Simulation summary

| crystal | space group | system | measured | functional | remark | result |
|---|---|---|---|---|---|---|
| Ag2GaBS4 | I-4 | - | - | r²SCAN+rVV10 | - | compression modulus 84 GPa |
| TmNbSi | P4/nmm | - | - | r²SCAN | - | compression modulus 115 GPa |
| Hf3Se5 | P31m | - | - | r²SCAN+rVV10 | - | compression modulus 29 GPa |
| Y3RuO7 | C2221 | - | - | r²SCAN | - | net spin moment 0.00 μ_B/atom |
| TiVI₆ | P-31m | - | - | r²SCAN | - | crystal density 4.63 g/cm^3; formation energy with respect to competing phases 4 meV per atom; E_coh per atom 2.99 eV/atom |
| Cd3BeTe4 | P-43m | - | - | the Wannier-Mott model (on r²SCAN's masses and permittivity) | by the Wannier-Mott model | computed electron–hole binding energy counted in the optical gap E_opt 0.02 eV |
| C49-TiSi₂ | - | P interstitial (Pᵢ) | - | r²SCAN | - | lattice volume expansion due to a single phosphorus interstitial 19.2 Å^3; change in total magnetic moment of the cell on adding one P atom 0.00 μ_B |
| Co6Al19 | C2/m | - | - | r²SCAN | - | enthalpy of formation -0.34 eV/atom |
| Ba₄CaSnSi₈B₄O₂₈ | Fmm2 | (110) slab | - | r²SCAN | - | surface formation energy 1.26 J/m2 |
| Lu₂B₄O₉ | P-1 | - | - | r²SCAN+rVV10 | - | enthalpy of formation -3.12 eV/atom |
| Fe2B2O5 | P-1 | ion: Li, by: interstitial, directions: 1 | - | a learned potential (on structures that it relaxed and DFT didn't) | - | MLFF-predicted migration energy Em of Li_i along the easiest route 0.34 eV |
| TaCuGe2 | P4/nmm | - | - | r²SCAN+rVV10 | - | net spin moment 0.00 μ_B/atom |
| BaAg₂SnTe₄ | I222 | (001) slab | - | r²SCAN | - | surface formation energy 0.24 J/m2 |
| Ru₂Be₂Ga | P4/mbm | (310) slab | - | r²SCAN | - | surface formation energy 2.44 J/m2 |
| SrZnO₂ | Pnma | (101) slab | - | HSE06, as a correction to r²SCAN | - | HSE06 electron affinity 1.26 eV; ionisation energy (IE) of the most stable crystal face calculated with HSE06 5.12 eV |
| PrRh₂Ge₂ | I4/mmm | (105) slab | - | r²SCAN | - | surface formation energy 1.33 J/m2 |
| Nd₃Pt₄Zn₄ | Immm | - | - | r²SCAN | - | volume per atom 19.8 Å³ per atom |
| Ca₂FeTeO₆ | P2₁/c | - | - | r²SCAN+U | - | crystal density 4.99 g/cm^3; formation energy with respect to competing phases 31 meV per atom |
| tetragonal La₂CoO₄ | I4/mmm | - | La2CoO4 (Cmce): volume 13.50 Å³/atom (diffraction) | r²SCAN | - | volume per atom 13.6 Å³ per atom |
| RuAl₁₅C₈ | P3m1 | - | - | r²SCAN | - | enthalpy of formation 0.05 eV/atom |
| Ag₂CdSiTe₂S₂ | C2 | (100) slab | - | r²SCAN+rVV10 | - | surface formation energy 0.36 J/m2 |
| hollandite-type KV₄O₈ | - | - | volume 11.13 Å³/atom (diffraction) | r²SCAN | - | volume per atom 11.1 Å³ per atom |
| TaPd5Au2 | I4/mmm | - | - | r²SCAN | - | volume per atom 15.7 Å³ per atom |
| Ca₆Sn₂NF | Fm-3m | - | - | the study of doping limits (r²SCAN, against HSE06's band edges) | - | n-type doping limit (E_CBM − EF) 0.042 eV; Fermi-level limit for hole doping, measured upward from the top of the valence band -0.94 eV |